Rb2Au2P2Se6 (C2/m): calculated and measured properties

Band gap: calculated: r2SCAN+rVV10 1.31 eV; HSE06 1.76 eV; optB86b-vdW 0.90 eV | lab: 1.95 eV (powder, 295 K, diffuse reflectance absorption edge)